Task: estimate the PET-OMat-S (machine-learned potential) result for K$_{2}$BaPb$_{2}$Te$_{4}$ (C2/m).
Answer: bulk modulus 13 GPa

Task: estimate the PET-OMat-S (machine-learned potential) result for RuPtAl2 (P4/mmm).
Answer: bulk modulus 193 GPa

Q: What does AM05 give for Ca$_{2}$ZnGe (Fm-3m)?
A: The bulk modulus is 43 GPa.

Q: What does MACE-MPA-0 (machine-learned potential) give for Sc4GeTe3 (Cmmm) (Immm order with 42% unlike pairs)?
A: The bulk modulus is 61 GPa.

Task: estimate the MACE-MPA-0 (machine-learned potential) result for Fe$_{2}$Mn$_{5}$ (Immm).
Answer: bulk modulus 159 GPa

Task: estimate the PET-MAD-S 1.6 (machine-learned potential) result for Nb$_{3}$Ru$_{3}$Ga$_{2}$ (R3m).
Answer: bulk modulus 201 GPa

Q: What does MACE-MPA-0 (machine-learned potential) give for CoPd$_{2}$Ni$_{9}$ (I4/mmm) (I4/mmm configuration, 67% heteroatomic pairs)?
A: The bulk modulus is 203 GPa.

Q: What does SevenNet-l3i5 (machine-learned potential) give for Al$_{5}$Sb$_{3}$Se$_{3}$ (Pmm2)?
A: The bulk modulus is 32 GPa.

Q: What does DFT-HSE06 give for ytterbium orthovanadate (YbVO$_{4}$) (I4$_{1}$/amd)?
A: The bulk modulus is 154 GPa.
In experiments on it, the bulk modulus is 141 GPa (powder, high-pressure X-ray diffraction in methanol-ethanol).

Task: estimate the DFT-r2SCAN result for RuCoCu$_{2}$Al$_{6}$ (P3m1).
Answer: bulk modulus 135 GPa

Task: estimate the DFT-PBEsol result for Cs$_{2}$LiAlH$_{6}$ (Fm-3m).
Answer: bulk modulus 28 GPa

Task: estimate the MACE-MPA-0 (machine-learned potential) result for HfNb$_{3}$C$_{2}$P$_{2}$ (P3m1).
Answer: bulk modulus 224 GPa

Q: What does DFT-PBEsol give for HfOs$_{4}$Zn$_{2}$Ge (P4/mmm)?
A: The bulk modulus is 248 GPa.

Task: estimate the DFT-r2SCAN result for MgZrCd (P4/nmm).
Answer: bulk modulus 66 GPa

Task: estimate the rigid-ion Morse (force field) result for Li$_{2}$BaGeO$_{4}$ (I-42m).
Answer: bulk modulus 76 GPa

Q: What does PET-OMAD-S (machine-learned potential) give for Lu$_{3}$In$_{3}$Se$_{2}$S$_{4}$ (P1)?
A: The bulk modulus is 36 GPa.

Task: estimate the SevenNet-l3i5 (machine-learned potential) result for MgLa2HfO6 (R3).
Answer: bulk modulus 108 GPa

Task: estimate the DFT-HSE06 result for Ag1 La3 N3 (P4/mmm).
Answer: bulk modulus 117 GPa

Q: What does DFT-r2SCAN give for Hf$_{5}$Mn$_{4}$Fe (P4/mmm) (remark: doubtful)?
A: The bulk modulus is 74 GPa.

Task: estimate the EAM (force field) result for Co$_{5}$Pd$_{4}$Ni (P3m1).
Answer: bulk modulus 173 GPa

Q: What does PET-OMat-S (machine-learned potential) give for H4MnSb3NS6 (R3)?
A: The bulk modulus is 18 GPa.

Q: What does DFT-PBEsol give for Pd$_{8}$AgAu (P2/m) (cell parameters taken from Cu$_{8}$AgAu)?
A: The bulk modulus is 435 GPa.

Task: estimate the PET-MAD-S 1.6 (machine-learned potential) result for Ge6SSe3Te2 (P3m1).
Answer: bulk modulus 32 GPa

Q: What does DFT-PBEsol give for Cs2Al2Se3S (Pm)?
A: The bulk modulus is 13 GPa.